First-principles data

Within r²SCAN, terbium cobalt germanide (TbCo2Ge2) (space group I4/mmm, tetragonal) is found to have a D_calc of 8.86 g/cm^3, a decomposition energy (negative if stable) of -64 meV/atom and a total DOS at the Fermi energy of 0.50 per eV per atom.
delta-AlLiO2 was studied in r²SCAN, where its V/N equals 7.8 A^3/atom. In experiments on AlLiO2 (P41212), the volume is 10.52 Å³/atom (diffraction).
HgGaIO6 (space group P312) was studied in r²SCAN+rVV10, where its net magnetic moment μ equals 0.00 μB/atom.
Within r²SCAN+rVV10, cerium thorium oxide (CeTh2O6) (space group Immm, orthorhombic) is found to have a D_calc of 9.14 g/cm^3, a decomposition energy (negative if stable) of 7 meV/atom and a cohesive energy of 7.88 eV/atom.
beryllium zirconium telluride (Be3ZrTe5) (space group P3m1, trigonal) was studied in r²SCAN, where its net magnetic moment μ equals 0.00 μB/atom.
Within r²SCAN, BaZnSiO4 (space group P63) is found to have a net magnetic moment μ of 0.00 μB/atom.
The (110) surface of ThTe (space group Pm-3m) was studied in r²SCAN, where its E_surf equals 0.89 J/m².
Within r²SCAN, norsethite BaC2MgO6 (space group R-3c, rhombohedral) is found to have a V/N of 12.2 A^3/atom. Experiment gives BaC2MgO6 (R32) a volume of 12.19 Å³/atom (diffraction).
Within our DFT code (PBEsol), the Ru(0001) slab with an extra 4 Cl (model 746459) is found to have a relative energy (starting structure = 0) of -3.28 eV.
ClNd4O4P (space group P-3m1, trigonal) was studied in r²SCAN, where its D_calc equals 6.04 g/cm^3 and its decomposition energy (negative if stable) equals 55 meV/atom.
0.5 µm of Ga4AsP3, doped to 1e15 cm⁻³ was studied in PBE bands matched to HSE06, with golden-rule ionisation and PBE phonon scattering in an energy-diffusion equation, where its field at which the hole impact ionization coefficient reaches 10⁴ cm⁻¹ equals 0.443 MV/cm.
InAs with 47% GaAs, doped with 10^19.3 cm⁻³ Zn, grown at 800 °C with anion share 0.9 and 10^−1 bar of hydrogen, annealed at 400 °C was studied in VASP (PBEsol with hybrid band edges) (remark: in holes, at the solubility limit), where its common logarithm of the doping limit per cubic centimetre equals 19.85.